Calculated properties

1. AgCdPS4 (#82), constrained to the NaCdPS4 lattice: GW (G0W0@HSE06) calculated bandgap 3.24 eV
2. CuInO5Sc2 (#156): rev-vdW-DF2 optical reflectivity at a wavelength of 589 nm 15.52 %, n at 589 nm 2.235, imaginary part of the refractive index at 589 nm 0.342, n at 193 nm 2.166, imaginary part of the refractive index at 193 nm 1.601
3. ordered HgS0.25Se0.75 (#25): DFT-PBEsol calculated bandgap 0.00 eV
4. magnesium metagermanate (#99): GW (G0W0@PBE) calculated bandgap 3.74 eV; vs lab value: MgGeO3 (Pbca): optical gap = 5.68 eV (polycrystal, 295 K, diffuse reflectance)
5. C2InNb4Sn (#187): r2SCAN+SOC density of states within about 0.2 eV of the Fermi energy 0.459 states/eV per atom
6. CHf2In2 (#166), (0001) plane strained biaxially by +3%: DFT-r2SCAN calculated bandgap 0.00 eV
7. HfMnSb2 (#164): DFT-r2SCAN longitudinal sound velocity v_l (polycrystalline) 3.810 km/s, polycrystalline transverse sound velocity 2.224 km/s, Debye temperature from elastic constants 256.6 K
8. MnGeO3 (C2/c), spins alternating (001) planes: PBEsol+U total magnetic moment per atom 0.00 μB/atom
9. Cu6GeMg (#123): vdW-DF density of states within about 0.2 eV of the Fermi energy 0.310 states/eV per atom
10. CdI2-type hafnium(IV) sulfide, ε_[0001] = -2%, uniaxial: HSE12 calculated E_g (direct) 3.131 eV, hole effective mass m_h* harmonically averaged over directions 0.760 m_0
11. Cu2HgS3SeSi (#8): DFT-r2SCAN calculated bandgap 0.58 eV
12. Br4CaK2 (#139), constrained to the Rb2CaBr4 lattice: evGW@r2SCAN calculated bandgap 7.38 eV
13. Al5Cu3IrNi (#8): OFR2 (remark: doubtful: it includes the strain energy of another functional's geometry) E_f -0.44 eV/atom
14. H6IrLa (#166): DFT-PBEsol elastic constant C33 118.2 GPa, elastic constant C44 43.79 GPa, highest Gamma-point phonon wavenumber of the calculated cell 2081 1/cm, Poisson's ratio (Voigt–Reuss–Hill average) 0.233, longitudinal sound velocity v_l (polycrystalline) 4.238 km/s, polycrystalline transverse sound velocity 2.502 km/s
15. GeSeSnTe (#6), (001) plane strained biaxially by -3%: r2SCAN+rVV10 length of lattice vector a 4.583 angstrom, cell length b 3.980 angstrom, c-axis lattice parameter 11.70 angstrom, ρ 6.191 g/cm3, mean NN distance 2.690 angstrom, shortest Ge–X distance (X in the first shell) 2.524 angstrom
16. Pd3Rh5W (#44): DFT-r2SCAN E_f -0.08 eV/atom
17. Na2S3Si (#12): SG4 (remark: doubtful) hole effective mass m_h* harmonically averaged over directions 1.524 m_0
18. In2BiS (P4/mmm): DFT-PBEsol lowest ω_opt(Γ) (< 0 if imaginary) -78.65 1/cm
19. Co3MoW2 (#25), ε_biax = +2.4% in the (010) plane, all other strains zero: DFT-r2SCAN calculated bandgap 0.00 eV
20. AuCu3-type uranium trialuminide, +2.25% strain along [001], no Poisson relaxation: DFT (LDA) (remark: not the ground state; doubtful) Fermi velocity averaged over the Fermi surface 1.852 10⁵ m/s
21. CoFe5Pt6 (#65), 2.5 GPa: DFT-PBEsol largest Co–ligand distance in the first coordination shell 2.645 angstrom, relative volume change -0.986 %
22. Sr2Ca2AsBiO (I4mm), -1.5% biaxial strain in the (110) plane: DFT-HSE06 calculated E_g (direct) 1.557 eV, median optical transition energy 4.543 eV
23. Au2PdTa3 (#123): MACE-MPA-0 (machine-learned potential) lowest ω_opt(Γ) (< 0 if imaginary) 56.54 1/cm
24. τ-MnAl (P4/mmm): TPSS density of states within about 0.2 eV of the Fermi energy 0.513 states/eV per atom, Fermi velocity averaged over the Fermi surface 4.787 10⁵ m/s, spin polarisation of the electronic states near the Fermi level -37.74 %, maximum spin magnetic moment on a single atom 2.348 μ_B; vs lab value: MnAl (τ, P4/mmm): ordered moment = 1.94 μB (for Mn)
25. GaMnSn (#139), AFM stacking of FM (100) layers: DFT-r2SCAN calculated bandgap 0.00 eV
26. Sc4SiGeS2 (P2/m): AM05 volume per atom 18.6 Å³/atom
27. Ga2U (#191): BEEF-vdW (remark: doubtful: the cell's symmetry or starting geometry may have kept it from a lower structure; without LO-TO splitting) highest-frequency Γ mode without LO–TO splitting 172 1/cm
28. Au2GaRhSc4 (#166): DFT-PBEsol (remark: without LO-TO splitting) highest-frequency Γ mode without LO–TO splitting 238 1/cm
29. ZrO2 (P42/nmc): DFT-HSE06 electron effective mass m* 0.79 m_0
30. Bi2CaSr2 (#36): DFT-PBEsol largest Bi–ligand distance in the first coordination shell 3.884 angstrom
31. NiAs-type AlAs (P63/mmc), +2% uniaxial strain along [0001]: DFT-r2SCAN length of lattice vector a 3.738 angstrom, c-axis lattice parameter 6.020 angstrom, ρ 4.646 g/cm3, mean NN distance 2.631 angstrom, shortest Al–X distance (X in the first shell) 2.631 angstrom, largest Al–ligand distance in the first coordination shell 2.631 angstrom; vs lab value: unstrained AlAs (zincblende, F-43m): density = 3.7 g/cm³ (298 K)
32. CsNa2P (#160): DFT-HSE06 volume per atom 34.9 Å³/atom